DFT results

formula	space group	case	observed	method	remark	result
hexagonal manganese monotelluride	P6₃/mmc	under biaxial strain of +1.5% in the (112̄0) plane	unstrained MnTe (Fm-3m): volume 26.73 Å³/atom (diffraction)	MACE-MPA-0 (machine-learned potential)	-	atomic volume 24.3 Å³/atom
monoclinic In₈P₃As₅	Pm	under biaxial strain of -1% in the (001) plane	-	PET-OMat-S+D3(BJ) (machine-learned potential)	-	energy difference ΔE with respect to the unstrained lattice 2.036 meV/atom; ⟨σ∥⟩ (tension positive) -1.214 GPa
Ge3Si3N8	Pm	-	-	LDA	doubtful	electron effective mass 0.47 m₀
trigonal SnSi₄C₅	P3m1	uniaxially strained by +1.5% along [112̄0]	-	HSE06@PBE	-	calculated lowest direct bandgap 3.513 eV
Ga3PAs2	P3m1	-	-	PBE	-	orientationally averaged effective hole mass (harmonic average) 0.088 m₀; shear modulus (VRH average) 43.99 GPa; polycrystalline Young's modulus (Hill) 108.0 GPa; single-crystal elastic constant C11 131.7 GPa; single-crystal elastic constant C12 36.99 GPa
hexagonal InC	P6₃/mmc	-	-	r²SCAN	-	density of electronic states g(E) within roughly 0.2 eV on either side of the Fermi level 0.431 states/eV per atom; avg. Fermi velocity vF 6.254 10⁵ m/s
cubic Zr₄CN₃	Pm3̄m	-	-	PBEsol	-	atomic volume 12.0 Å³/atom
monoclinic Cd₅ZnSSe₅	Pm	-	-	SevenNet-l3i5 (machine-learned potential)	-	bulk modulus 47 GPa
cubic NiAg₃	Pm3̄m	constrained to the PtAg₃ lattice	-	PBEsol	-	shear modulus (VRH average) 26.31 GPa; polycrystalline Young's modulus (Hill) 72.05 GPa; single-crystal elastic constant C11 109.8 GPa; single-crystal elastic constant C12 82.60 GPa; single-crystal elastic constant C44 40.84 GPa; highest spin magnetic moment among all atomic sites 0.000 Bohr magnetons
monoclinic HfTi₂TaN₄	P2/m	-	-	PET-OMat-S (machine-learned potential)	-	shear modulus (VRH average) 135.4 GPa; polycrystalline Young's modulus (Hill) 347.8 GPa; Poisson's ratio (Voigt–Reuss–Hill average) 0.285; longitudinal acoustic velocity (polycrystalline average) 6.657 km s⁻¹; isotropic aggregate VS 3.652 km s⁻¹; elastic Debye temperature θD 554.4 K
cupric chromate	-	freestanding sheet	-	WC	-	density of electronic states g(E) within roughly 0.2 eV on either side of the Fermi level 0.429 states/eV per atom; spin polarization around the Fermi energy 30.57 %
trigonal SrAlSnH	P3m1	-	-	HSE06@PBE	-	calculated lowest direct bandgap 1.672 eV